At the HSE06@PBE level, ordered Cd$_{0.75}$Hg$_{0.25}$S$_{0.75}$Se$_{0.25}$ [No. 156] shows a calculated lowest direct bandgap of 0.901 eV.
At the HSE06+D3(BJ) level, ordered Si$_{1.5}$Ge$_{1.5}$N$_4$ [No. 9] shows a calculated lowest direct bandgap of 5.138 eV.
At the PBE+D3(BJ) level, ordered InGa$_{0.5}$Al$_{0.5}$O$_3$ [No. 8] shows a calculated lowest direct bandgap of 1.582 eV.
At the HSE06@PBE level, PbSnAs$_2$ [No. 160] (-0.8% biaxial strain in the (0001) plane) (remark: doubtful: the step to a band edge, which was taken from another method's bands, may not hold here) shows a calculated lowest direct bandgap of 0.871 eV.
At the PBE0@PBE level, LaLuAl$_2$O$_6$ [No. 164] (at 6 GPa) shows a calculated lowest direct bandgap of 6.477 eV.
At the B3LYP level, pyrite-type RuS2 [Pa-3] shows a calculated lowest direct bandgap of 2.621 eV. As measured, it has a smallest direct gap of 1.85 eV.
According to HSE06, FeAsS [P21/c] (-2.25% biaxial strain in the (001) plane) (remark: doubtful: the k-points may have missed a band edge, or a crossing of bands) has a calculated lowest direct bandgap of 1.833 eV. In the lab, unstrained FeAsS (P21/c) shows a band gap of 0.78 eV.
At the PBEsol+D3(BJ) level, CdF$_2$ [No. 152] shows a calculated lowest direct bandgap of 1.966 eV. Experimentally, CdF2 (Fm-3m) has a smallest direct gap of 8.4 eV.
According to HSE06@PBE, Sn2GeSiO8 [Pm] (+0.5% biaxial strain in the (001) plane) has a calculated lowest direct bandgap of 2.880 eV.
According to HSE06, RbMnSb [P4/nmm] has a calculated lowest direct bandgap of 1.723 eV and a maximum local spin moment of 4.298 μB. As measured, it has an ordered moment of 4.22 μB (powder, for Mn, 9.9 K, neutron diffraction).
At the PBEsol level, HfTi2O6 [C2] shows a calculated lowest direct bandgap of 3.906 eV.
At the PBE level, HfZr$_2$S$_5$Se [No. 156] (+4.5% shear strain between [1-100] and [11-20]) (remark: doubtful: the gap is so narrow that the bands may be crossed or inverted) shows a calculated lowest direct bandgap of 0.658 eV.